DFT results

KNbO3 in Pm-3m / vdW-DF-C09 / volume: 12.7 Å³/atom [observed: KNbO3 (P4mm): volume 12.98 Å³/atom (diffraction)]
La<sub>3</sub>Pt<sub>3</sub>Bi<sub>4</sub> in I-43d, cubic / GGA-PBEsol / DOS near E<sub>F</sub> (about ±0.4 eV): 0.787 states/eV per atom
GaAlN<sub>2</sub> in P3m1, trigonal / r²SCAN / formation energy per atom: -1.14 eV/atom
LaTaN2O in Fmmm, -1% uniaxial strain along [010] / GGA-PBEsol / calculated energy band gap: 0.59 eV [observed: unstrained LaTaN2O (phase not stated): optical gap 2.0 eV (powder, diffuse reflectance onset)]
Ag<sub>7</sub>CuNi<sub>4</sub>Sn<sub>4</sub> in Pm, monoclinic, under biaxial strain of +2% in the (010) plane / DFT-LDA / DOS near E<sub>F</sub> (about ±0.4 eV): 0.456 states/eV per atom
YH2F in P4/mmm / GGA-PBEsol / volume: 19.2 Å³/atom
Ga<sub>2</sub>TeSe in P3m1, trigonal, under biaxial strain of -1.2% in the (0001) plane / PBE+D3(BJ) / volume: 26.7 Å³/atom
AgNiVF<sub>6</sub> in P321, trigonal / r²SCAN / magnetic moment per atom: 0.45 μ_B/atom